Simulation summary

cubic BAs (F-43m), under uniaxial strain of +1.2% in the [111] direction / GLLB-SC / calculated Eg 1.68 eV; vs experiment: unstrained BAs (cubic (zinc blende), F-43m): band gap 1.82 eV (single crystal, 300 K, UV-visible absorption)
β-BeO / GW (G₀W₀@PBE) / calculated Eg 10.00 eV; vs experiment: BeO (P63mc): band gap 10.4 eV
hexagonal Na3Sb (P63/mmc) / GW (G₀W₀@PBE) / calculated Eg 1.02 eV; vs experiment: band gap 1.1 eV (α)
B1 SrS, +1% [001] uniaxial strain, lateral dimensions fixed / HSE06@PBE / calculated Eg 3.49 eV; vs experiment: unstrained SrS (Fm-3m): band gap 4.1 eV (298 K)
beta-cristobalite-type GeO2 (I-42d) / DFT-PBEsol / calculated Eg 3.77 eV; vs experiment: GeO2 (rutile, P42/mnm): band gap 4.6 eV
cubic SrF2 / GW (G₀W₀@PBE) / calculated Eg 10.20 eV
zinc-blende ZnSe (F-43m), +1% biaxial strain in the (111) plane / HSEsol / calculated Eg 2.25 eV; vs experiment: unstrained ZnSe (zincblende, F-43m): band gap 2.7 eV (298 K)
layered alpha-LiAlO2 / hybrid DFT (HSE06) / calculated Eg 8.34 eV
Al1 N1, under uniaxial strain of +2% in the [11-20] direction / hybrid DFT (HSE06) / calculated Eg 5.38 eV; vs experiment: unstrained Al1 N1 (2H, P63mc): band gap 6.2 eV (300 K)
K1 Sb1 Sn1 (P63mc) / HSE06@PBE / calculated Eg 0.70 eV; vs experiment: optical gap 0.54 eV (from a Tauc plot for an indirect gap, at an unstated temperature, by diffuse reflectance)
Ca1 Li2 O4 Pb1 (I-42m) / LAK / calculated Eg 2.15 eV
C1 Mg1 Ni3 (Pm-3m), under 3 GPa / DFT-PBE / calculated Eg 0.00 eV; vs experiment: C1 Mg1 Ni3 (perovskite, Pm-3m) at ambient pressure: band gap 0 eV (a metal, no gap)
ScGaAlN3 (P3m1) / GW (G₀W₀@PBE) / calculated Eg 2.55 eV
anatase TiO2 (I41/amd), +3% biaxial strain in the (110) plane / GFN1-xTB (tight binding) / calculated Eg 1.71 eV; vs experiment: unstrained TiO2 (anatase, I41/amd): band gap 3.2 eV (bulk value)
O3-NaRhO2, -4.5% biaxial strain parallel to (0001) / HSE06@PBE / calculated Eg 3.31 eV; vs experiment: unstrained NaRhO2 (R-3m): band gap 1.8 eV (298 K, UV-vis diffuse reflectance)
ordered Na0.5Li1.5S (Pn-3m) / DFT (r2SCAN) / calculated Eg 3.96 eV
zinc-blende CdS (F-43m), -2.25% equibiaxial strain in (111), other strain components zero / HSE06@PBE / calculated Eg 2.10 eV; vs experiment: unstrained CdS (sphalerite, F-43m): band gap 2.42 eV (298 K)
rhombohedral GeSe / PBE0 (remark: doubtful: the step to a band edge, which was taken from another method's bands, may not hold here) / calculated Eg 1.04 eV; vs experiment: GeSe (orthorhombic, Pnma): band gap 1.16 eV
BeZnS2 (P3m1) / PBE0@PBE / calculated Eg 4.95 eV
C1 N1 Na1 O1 (R3m), +1.2% biaxial strain parallel to (0001) / DFT-PBEsol / calculated Eg 4.38 eV
high-pressure rhombohedral KO3Cl, constrained to the KO3Br lattice / HSE06@PBE / calculated Eg 6.84 eV; vs experiment: unstrained KO3Cl (P21/m): band gap 8.0 eV (reflection and photoemission yield spectra)
rock-salt BaS, -0.5% biaxial strain parallel to (001) / PBE+D3 / calculated Eg 2.30 eV; vs experiment: unstrained BaS (rock salt, Fm-3m): band gap 3.8 eV (indirect)
metacinnabar (HgS) / rSCAN / calculated Eg 0.00 eV; vs experiment: HgS (F-43m): optical gap 0.54 eV (film, absorption edge from transmission and reflection)
C2 Ti1 V1 (R-3m) / DFT-PBEsol / calculated Eg 0.00 eV
hexagonal ZnS, under 16 GPa / GW (G₀W₀@PBEsol) / calculated Eg 4.10 eV; vs experiment: ZnS (2H, P63mc) at ambient pressure: band gap 3.91 eV (2 K, gap at Gamma)
GeSiC2 (P-4m2), +2% biaxial strain in the (100) plane, other dimensions held / HSE06@PBE / calculated Eg 2.23 eV
Mg2 Si1 (Fm-3m) / LAK / calculated Eg 0.84 eV; vs experiment: band gap 0.77 eV (cubic)
rock-salt CaSe (Fm-3m) / hybrid DFT (HSE06) / calculated Eg 2.96 eV; vs experiment: band gap 3.85 eV (NaCl type, single crystal, 2 K, indirect, X conduction band to Γ valence band)
As1 C1 Mo1 Ta1 (P3m1) / RPBE / calculated Eg 0.00 eV
In1 N1 / r2SCAN0 / calculated Eg 1.65 eV; vs experiment: band gap 0.7 eV (300 K, direct)
Ca1 Ge1 H1 Sc1 (P3m1), constrained to the CaGaGeH lattice / hybrid DFT (HSE06) / calculated Eg 1.11 eV
N2 Sr2 Zn1 (I4/mmm), under 10 GPa / DFT (LDA) / calculated Eg 0.54 eV